cubic CdF$_{2}$ (ε$_{biax}$ = +2.25% in the (001) plane) was studied in HSE06, where its calculated band-gap energy equals 5.06 eV. In experiments on unstrained CdF2 (Fm-3m), the optical gap is 8.0 eV (reflection spectroscopy). Within MACE-MPA-0 (machine-learned potential), cubic ReO$_{3}$ (at 20 gigapascals) is found to have a lowest ω$_{opt}$(Γ) (< 0 if imaginary) of 247.9 1/cm.